## CuAu-I ordered InGaAs₂ (P4̄m2)
rSCAN results
formation energy: -0.4 eV/atom

## Pt₄SiGe₃ (Pm)
PET-OMat-S (machine-learned potential) results
formation energy: -0.5 eV/atom

## In₄Al₂As₃Sb₃ (Cm)
PBE results
formation energy: -0.2 eV/atom

## Ru₄Ir (P3̄m1)
PET-OMat-S (machine-learned potential) results
formation energy: 0.0 eV/atom

## NdNi₂Ge₂ (I4/mmm)
PBE results
formation energy: -0.6 eV/atom

## Sn₂Sc₂Se₅ (Cm)
PBE results
formation energy: -1.1 eV/atom

## Mg₃CdZn₄O₈ (Pm)
PBEsol results
formation energy: -1.9 eV/atom

## AgNO₃ (R3m)
PBEsol results
formation energy: -0.3 eV/atom
observed: AgNO3 (Pbca): formation enthalpy -124.4 kJ/mol (298 K)

## CuZn₂AlSe₄ (I4̄2m)
r²SCAN results
remark: doubtful: it includes the strain energy of another functional's geometry
formation energy: -0.8 eV/atom

## PrVO4 (I41/amd)
PBE+U results
formation energy: -3.2 eV/atom

## Sr₂SbNbTe₆ (P3̄m1)
PBE results
remark: doubtful: it includes the strain energy of another functional's geometry
formation energy: -0.6 eV/atom

## HfO2 (C2/m)
SCAN results
remark: doubtful: it includes the strain energy of another functional's geometry
formation energy: -3.8 eV/atom
observed: HfO2 (phase not stated): formation enthalpy -1140 kJ/mol, or -3.93 eV/atom (293 K)

## Al₄C₂Si (R3m)
r²SCAN results
remark: doubtful: it includes the strain energy of another functional's geometry
formation energy: 0.1 eV/atom

## TaV4N5 (P-6m2)
PBE results
remark: doubtful: it includes the strain energy of another functional's geometry
formation energy: -1.3 eV/atom

## ZnGa₂ (Fm3̄m)
WC results
formation energy: 0.0 eV/atom

## Sc3V3Bi2 (Amm2)
PBEsol results
remark: doubtful: it includes the strain energy of another functional's geometry
formation energy: 0.0 eV/atom

## HfNbSi2O8 (P2)
LAK results
remark: doubtful: it includes the strain energy of another functional's geometry
formation energy: -2.9 eV/atom

## TiTaSi2 (Pmm2)
r²SCAN results
formation energy: -0.4 eV/atom

## SnGe₄Si (P3m1)
rSCAN results
remark: doubtful: it includes the strain energy of another functional's geometry
formation energy: 0.1 eV/atom

## NaCl-type GaP
PBE results
formation energy: 0.0 eV/atom
observed: GaP (cubic, F-43m): formation enthalpy -102 kJ/mol, or -0.529 eV/atom

## CdMn2Te3 (P-3m1)
SevenNet-l3i5 (machine-learned potential) results
formation energy: -0.2 eV/atom

## MoCo₂Al (P4/mmm)
LDA results
remark: doubtful: it includes the strain energy of another functional's geometry
formation energy: -0.3 eV/atom

## CdSn₂O₃ (P2₁/m)
PBEsol results
formation energy: -1.2 eV/atom

## TiNbS₄ (P4̄m2)
MACE-MPA-0 (machine-learned potential) results
formation energy: -0.8 eV/atom

## HfTiO₄ (P4̄2₁m)
r²SCAN results
formation energy: -3.6 eV/atom
observed: HfTiO4 (orthorhombic alpha-PbO2 type, disordered, Pbcn): formation enthalpy -2034 kJ/mol (powder, 298 K, oxide-melt solution calorimetry with tabulated oxide enthalpies)

## In2Ga3TlSb6 (Pmm2)
PBEsol results
formation energy: 0.0 eV/atom

## VMo₂S₃Se₃ (P3m1)
LDA results
remark: doubtful: it includes the strain energy of another functional's geometry
formation energy: -0.9 eV/atom

## Nb₂O₅ (Pbam)
SevenNet-l3i5+D3(BJ) (machine-learned potential) results
formation energy: -2.4 eV/atom
observed: Nb2O5 (phase not stated): formation enthalpy -2.87 eV/atom (298 K)

## VMoGe₂Si₂ (F222)
PBE results
formation energy: -0.2 eV/atom

## K₂SeBr₆ (Fm3̄m)
PBEsol results
formation energy: -1.1 eV/atom

## Co₂Ni₃Al₅ (Cmmm)
PBE results
remark: doubtful: it includes the strain energy of another functional's geometry
formation energy: -0.6 eV/atom

## BaPbGe₂O₆ (P4/mmm)
PBE results
remark: doubtful: it includes the strain energy of another functional's geometry
formation energy: -1.7 eV/atom